Calculations on B2CuPS2 (space group I-4m2) with r2SCANh yield a calculated direct band gap of 1.12 eV, a crystallographic density Dx of 3.74 g/cm3 and a ΔE vs. competing phases of 86 meV atom⁻¹. With HSE06 hybrid DFT, we obtain for NaBa2AsTe (space group P4/nmm) a calculated direct band gap of 1.02 eV. With r2SCAN+rVV10, we obtain for GaO3V (space group R-3) a calculated direct band gap of 0.46 eV. Calculations on BrLaMgSn (space group P-3m1) with HSE06 hybrid DFT yield a calculated direct band gap of 1.38 eV. Calculations on ILuPt (space group R-3m) with HSE06 hybrid DFT yield a calculated direct band gap of 0.95 eV. With HSE06 hybrid DFT, we obtain for CuO4Pa (space group P4/nmm) a calculated direct band gap of 2.55 eV. Calculations on AgO4PRb (space group Pccm) with r2SCAN meta-GGA yield a calculated direct band gap of 0.76 eV. When BaCO3 (witherite, Pnma) is measured, the density is 4.308 g/cm³ (299 K, X-ray cell volume). Calculations on BaCO3 (space group Fm-3m) with HSE06 hybrid DFT yield a calculated direct band gap of 5.88 eV, a crystallographic density Dx of 2.62 g/cm3 and a ΔE vs. competing phases of 195 meV atom⁻¹. In experiments on O2Si (P42/mnm), the optical gap is 8.75 eV (single crystal, 290 K, optical absorption threshold). Calculations on O2Si (space group I4/m) with HSE06 hybrid DFT yield a calculated direct band gap of 8.51 eV. Calculations on AgTe3 (space group P21/c) with r2SCAN meta-GGA yield a calculated direct band gap of 0.32 eV. Calculations on B2CaO6Si (space group P1) with HSE06 hybrid DFT yield a calculated direct band gap of 7.21 eV. With HSE06 hybrid DFT, we obtain for I4La4O4Te3 (space group P2) a calculated direct band gap of 1.84 eV. With r2SCAN meta-GGA, we obtain for K2NbO6Ru (space group R-3) a calculated direct band gap of 0.88 eV. With HSEsol, we obtain for Br3I3Zr2 (space group P-62m) (spin-restricted) a calculated direct band gap of 0.97 eV and a crystallographic density Dx of 4.39 g/cm3. With HSEsol, we obtain for BaCdOTe (space group P63mc) a calculated direct band gap of 2.49 eV, a crystallographic density Dx of 5.98 g/cm3 and a ΔE vs. competing phases of -50 meV atom⁻¹. With HSE06 hybrid DFT, we obtain for BeO4Y2 (space group Pnma) a calculated direct band gap of 5.77 eV.